Computed values

At the GGA-PBEsol level, the (0 0 1) rock-salt KF surface (slab thickness = 5.3 Å) shows a γ_surf of 0.2 J m-2. At the GGA-PBE level, a neutral Zn vacancy in ZnO (F-43m) (32-atom cell) (remark: doubtful: the moment doesn't fit the electron count, so bands are partly filled on this k-mesh) shows a total spin magnetic moment of the cell of 1.326 μ_B and a highest spin magnetic moment among all atomic sites of 0.159 μ_B. According to GGA-PBEsol, a neutral Pd interstitial in Pd (Fm-3m) (27-atom cell, from the pure elements) has an E_f of 6.6 eV. As measured, LiH (Fm-3m) has a = 4.083 Å (rock-salt, single crystal, 298 K, 7LiH isotopic composition, x-ray diffraction). According to GGA-PBE, B1 LiH has a lattice parameter along the a axis of 4.021 Å. According to GGA-PBE, the (1 1 0) Au1 Li3 surface (Fm-3m) (slab thickness = 13.2 Å) (remark: doubtful: it includes the strain energy of another functional's geometry) has a γ_surf of 0.6 J m-2. According to GGA-PBEsol, the (0 0 1) Mn1 O4 W1 surface (P2/c) (slab thickness = 7.5 Å) has a total magnetic moment per atom of 0.8 μB/atom. At the GGA-PBEsol level, Ge1 O8 Sn1 Ti2 (R3m) (remark: doubtful: the cell and its end members may not have kept one structure) shows a GeTi3O8–GeSn3O8 mixing energy (R3m endmembers as reference) of -10.59 meV/atom. At the PW91 level, a Sn-for-As substitution (Sn_As) (site 5 of 5) in Al3 As5 Ga3 P1 (P3m1) (20% Sn doping) (remark: doubtful) shows a total spin magnetic moment of the cell of 0.272 μ_B and a highest spin magnetic moment among all atomic sites of 0.063 μ_B. In the lab, Ge2 S1 Se1 (alloy, Pnma) shows an ionisation energy of 5.6 eV (XPS). At the rev-vdW-DF2 level, an atomically thin sheet of Ge2 S1 Se1 (P2_1/m) (3 layers thick) shows an ionization potential of 4.9 eV. At the GGA-PBEsol level, the (1 1 0) bcc In surface (slab thickness = 10.5 Å) (remark: doubtful) shows a DOS within ~0.2 eV of EF of 0.464 states/eV per atom. At the GGA-PBEsol level, the (100) surface of HfZrTi2N4 (I4/mmm) (8.8 Å film) shows an average nearest-neighbor distance of 2.095 Å, a geometric slab thickness excluding atomic radii of 6.760 Å and a minimum interatomic distance of 1.981 Å. At the GGA-PBEsol level, the (0 0 1) β-FeP4 surface (C2/c) (slab thickness = 8.2 Å) (remark: doubtful) shows a work function Φ of 5.2 eV. At the GGA-PBEsol level, a Si-for-C substitution (Si_C) in Y2CH2 (P-3m1) (site fraction 1/6) shows an energy of substitution of 0.6 eV. At the GGA-PBE level, a Pb-for-Li substitution (Pb_Li) in B4 Ge1 Li1 (Pmmm) (site fraction 1/4) shows a lattice parameter along the a axis of 3.030 Å, a b lattice parameter of 3.863 Å, a c-axis length of 5.257 Å, a mean distance between the dopant and its 12 nearest neighbours of 2.782 Å and a ΔV/V (per-atom volumes) of 7.565 %. Measurements on bulk AgGaSe2 (I-42d) find a band gap of 1.8 eV (powder, optical band gap). According to vdW-DF-C09, the (1 1 0) chalcopyrite AgGaSe2 surface (slab thickness = 4.2 Å) has a computed Eg^dir of 2.405 eV. At the DFT-LDA level, Al2 Ga1 In1 O6 (Cm) shows a me* of 0.31 m_e. At the GGA-PBEsol level, the (0 1 0) Au1 Co1 Si2 surface (Pmn2_1) (slab thickness = 11.0 Å) (remark: doubtful: it includes the strain energy of another functional's geometry) shows a γ_surf of 1.6 J m-2. According to LAK, a neutral O-site vacancy (V_O) in Mn1 O1 (R-3m) (28-site supercell, μ_O at the O-rich limit) (remark: doubtful: it includes the strain energy of another functional's geometry) has an E_f of 5.0 eV. According to PW91, F6 Ga1 Sc1 (R-3) has a volume per atom of 15 Å³/atom. According to GGA-PBEsol, the (0 1 0) Ni1 Si2 Zr1 surface (Pmn2_1) (slab thickness = 17.2 Å) (remark: doubtful: it includes the strain energy of another functional's geometry) has a γ_surf of 2.3 J m-2. According to PET-OMat-S+D3(BJ) (machine-learned potential), the (1 1 0) beta-SiC surface (7.7-Å-thick slab passivated with hydrogen) has a surface energy γ relative to the bulk crystal and gas-phase H2 of 0.104 J m-2. Measurements on bulk MgSiO3 (enstatite, Pbca) find a band gap of 8.8 eV (300 K, normal-incidence specular reflectance). At the DFT-LDA level, the (001) surface of high-temperature clinoenstatite (MgSiO3) (C2/c) (9.8 Å film) shows a computed electronic band gap of 3.0 eV. At the GGA-PBEsol level, the (0 0 1) Hf1 Pd1 Si1 surface (Pnma) (slab thickness = 11.3 Å) shows a work function Φ of 4.0 eV. At the PET-OMAD-S (machine-learned potential) level, an As-for-N substitution (As_N) in anti-ReO3 Cu3N (site fraction 1/8) shows an energy of substitution of 0.9 eV. At the GGA-PBEsol level, La1 Mg1 Tl1 (P-62m) (remark: doubtful: it includes the strain energy of another functional's geometry) shows a ΔHf of -0.4 eV/atom. According to GGA-PBEsol, a neutral Sn vacancy (site 3 of 4) in Sn2GeSi5 (Cm) (48-atom cell) (remark: doubtful) has a total spin magnetic moment of the cell of 0.398 μ_B and a highest spin magnetic moment among all atomic sites of 0.031 μ_B. According to HSE06 hybrid DFT, the (1 0 0) Li3 P1 Se4 surface (I-42m) (slab thickness = 8.9 Å) has an ionization potential of 6.0 eV. According to GGA-PBEsol, orthorhombic CsPbBr3 (Pnma) has a ΔHf of -1.4 eV/atom. At the HSE06@PBE level, MgHfO3 (R3c) (remark: doubtful: the k-points may have missed a band edge, or a crossing of bands) shows a computed electronic band gap of 7.1 eV. At the DFT-LDA level, Fe substituting for Mo in 3R-MoTe2 (R3m) (14.3% Fe) (remark: doubtful: the moment doesn't fit the electron count, so bands are partly filled on this k-mesh) shows a total spin magnetic moment of the cell of 1.803 μ_B and a highest spin magnetic moment among all atomic sites of 1.546 μ_B. At the PBE+U level, Ba1 O6 Sr1 Ti1 Zr1 (Pmmm) shows a hole effective mass mh* harmonically averaged over directions of 1.317 m_e. According to revTPSS, a neutral Si-on-Ti antisite (Si_Ti) in C49 TiSi2 (30-site supercell, μ_Si at the Si-rich limit) (remark: doubtful: it includes the strain energy of another functional's geometry) has an E_f of 2.2 eV.